| Compound | Space group | System | measured | Method | Result |
|---|---|---|---|---|---|
| C5H5BrClN | #29 | at 2 GPa | - | rVV10 | lowest optical phonon at the zone centre (negative if imaginary) 12.38 cm⁻¹ |
| CuWS4 | #13 | at 6 GPa | - | DFT-HSE06 | computed band gap 0.0 eV |
| PbCdSe2 | #122 | - | - | SOGGA | formation energy -0.3 eV/atom |
| MoN | P63/mmc | - | MoN (P63mc): volume 10.01 Å³/atom (diffraction) | HSE12 | volume 10 Å³/atom |